Computed values

crystal, space group, case, method, remark, result, measured
zinc germanium phosphide (ZnGeP2), #160, -, r2SCAN meta-GGA, -, density of states N(E) averaged over approximately EF ± 0.2 eV 0.091 states/eV per atom, -
zirconium diselenide (ZrSe2), -, "two-dimensional structure, +1.2% uniaxial strain along a shortest lattice vector", DFT (PBE), -, lowest Γ-point phonon frequency excluding acoustic modes (imaginary reported as negative) 93.62 1/cm, -
CdMg3S2Se2, #35, "+1.5% biaxial strain in the (001) plane, other dimensions held", DFT (PBE), -, strain energy 3.841 meV per atom; average in-plane stress (tensile positive) 1.550 GPa, -
tetragonal perovskite lead titanate, -, -, DFT (PBEsol), without LO-TO splitting, highest phonon wavenumber at q = 0 (without LO–TO splitting) 659 1/cm, "highest zone-centre phonon = 794 cm⁻¹ (tetragonal, single crystal, A1(LO3) mode, Raman)"
ScGa2In3N6, #12, "+3% uniaxial strain along [001], other dimensions held", DFT (PBEsol), -, strain energy 10.91 meV per atom; uniaxial stress (tension positive) 10.27 GPa, -
SiGe, #156, -, PET-OMAD-S (machine-learned potential), -, V/N 21 Å³ per atom, -
Mo2S3Se, #156, -3% uniaxial strain along [0001], PBE+D2, -, computed bandgap 0.5 eV, "Mo2S3Se (alloy, P63/mmc): optical gap = 1.79 eV (1 layer, photoluminescence)"
Hf4S3Te3Se2, -, two-dimensional structure, DFT (PBE), -, a-axis length 3.782 Å; length of lattice vector b 13.10 Å; average nearest-neighbor distance 2.652 Å; distance between the outermost atomic planes 3.926 Å; shortest Te–X distance (X in the first shell) 2.884 Å; first-shell Te bond distance (max.) 2.923 Å, -
ScVHg, #107, -, r2SCAN meta-GGA, not the ground state, density of states N(E) averaged over approximately EF ± 0.2 eV 0.580 states/eV per atom; ⟨vF⟩ 3.616 10⁵ m/s; spin polarization around the Fermi energy 31.08 %; largest local magnetic moment (spin contribution) 1.148 Bohr magnetons, -
SnReS3Se, #156, +1.5% biaxial strain in the (0001) plane, PBE+D3(BJ), -, a-axis length 3.497 Å; lattice parameter c 23.44 Å; volumetric mass density 6.422 g/cm^3; average nearest-neighbor distance 2.533 Å; shortest S–X distance (X in the first shell) 2.431 Å; first-shell S bond distance (max.) 2.603 Å, -
LuCu2Li, #225, -, vdW-DF-cx, -, density of states N(E) averaged over approximately EF ± 0.2 eV 0.673 states/eV per atom; ⟨vF⟩ 5.435 10⁵ m/s; GH 13.35 GPa; polycrystalline Young's modulus (Hill) 37.88 GPa; elastic stiffness c11 91.97 GPa; elastic stiffness c12 70.52 GPa, -
AgNiPI, #160, -, PET-OMat-S (machine-learned potential), -, K0 60 GPa, -
Hg4MgSeTe4, #82, "+1.5% uniaxial strain along [110], other dimensions held", MACE-MPA-0 (machine-learned potential), -, strain energy 1.338 meV per atom; uniaxial stress (tension positive) 0.807 GPa, -
10H-zinc sulfide, #186, -, PBEsol+D3(BJ), -, hole effective mass mh* harmonically averaged over directions 0.399 mₑ, ZnS (phase not stated): hole mass = 0.57 m_e (average weighted mass)
K2ClBr, #166, "+3% uniaxial strain along [11-20], other dimensions held", vdW-DF-cx, without LO-TO splitting, highest phonon wavenumber at q = 0 (without LO–TO splitting) 145 1/cm, -
forsterite (magnesium orthosilicate), #62, -0.75% uniaxial strain along [100], DFT (PBE), -, V/N 11 Å³ per atom, unstrained Mg2SiO4 (Pnma): volume = 10.34 Å³/atom (diffraction)